First-principles data

Task: estimate the PBEsol result for ordered Si0.5Ge2.5N4 (Pm).
Answer: volume per atom 12.0 Å³ per atom

Task: estimate the PET-MAD-S 1.6 (machine-learned potential) result for Cd2TeSe (P-4m2).
Answer: volume per atom 32.0 Å³ per atom

Q: What does LDA give for VN (Fm-3m)?
A: The volume per atom is 8.3 Å³ per atom.
Measurements on it find a volume of 8.79 Å³/atom (diffraction).

Task: estimate the PET-OMat-S+D3(BJ) (machine-learned potential) result for InSe (R3m).
Answer: volume per atom 29.3 Å³ per atom